[HSE06@PBE] SnGeSSe, two-dimensional crystal: calculated Eg^dir = 1.553 eV
[DFT-PBE] Hf2Ir3Pt3B2 (P4mm): density of electronic states g(E) within roughly 0.2 eV on either side of the Fermi level = 0.387 states/eV per atom
[revPBE] α-quartz GeO2 (No. 154), +3% equibiaxial strain in (0001), other strain components zero: calculated electronic band gap = 3.48 eV; vs observed: unstrained GeO2 (hexagonal, quartz type, P3121): band gap 6.6 eV
[DFT-r2SCAN] InS, sheet: VBM depth below vacuum = 6.62 eV
[PBE+rVV10L] W2MoS6, two-dimensional crystal, +2.4% uniaxial strain along the shortest lattice vector: VBM depth below vacuum = 5.82 eV
[DFT-PBEsol] PtCo3Si4 (No. 38), (010) plane strained biaxially by +1.5%: density of electronic states g(E) within roughly 0.2 eV on either side of the Fermi level = 0.601 states/eV per atom, spin polarization around the Fermi energy = -16.76 %, maximum local spin moment = 0.408 μ_B, strain energy per atom = 4.208 meV per atom, mean in-plane normal stress in the tension-positive convention = 4.110 GPa
[SevenNet-0 (machine-learned potential)] Cu (Fm-3m): V/N = 11.8 Å3/atom; vs observed: volume 11.79 Å³/atom (293 K, diffraction)
[DFT-PBE] Pr2TiAlO6 (R-3), -1% uniaxial strain along [0001]: total magnetic moment per atom = 0.50 μ_B/atom
[PET-OMat-S (machine-learned potential)] CoNi2Ge6 (No. 71) (remark: without LO-TO splitting): highest Γ-point phonon frequency = 237 cm⁻¹
[DFT-PBE] Co3InN (Pm-3m), -2% uniaxial strain along [111]: total magnetic moment per atom = 0.57 μ_B/atom
[DFT-PBEsol] orthorhombic MgGeN2 (Pna21), +0.75% uniaxial strain along [001]: a = 5.493 Å, unit-cell parameter b = 6.605 Å, lattice parameter c = 5.213 Å, volumetric mass density = 4.388 g/cm3, nearest-neighbor distance averaged over all atoms = 1.915 Å, shortest Ge–X distance (X in the first shell) = 1.855 Å; vs observed: MgGeN2 (Pna21): a = 5.502, b = 6.625, c = 5.184 Å (293 K, powder XRD, on the paper's own axes); unstrained MgGeN2 (Pna21): density 4.41 g/cm³ (X-ray density, X-ray powder diffraction)
[DFT-PBEsol] FeCoPt2 (No. 160): formation energy from the elements = -0.01 eV/atom